DFT results

| Formula | Symmetry | System | Theory | Computed electronic band gap [eV] | experiment |
|---|---|---|---|---|---|
| MoSSe | P3m1 | +1.5% biaxial strain in the (0001) plane | HSE06@PBE | 0.8 | MoSSe (P3m1): optical gap = 1.68 eV (film, 1 layer, photoluminescence) |
| TaPtSe4 | C2/m | - | LDA | 0.0 | - |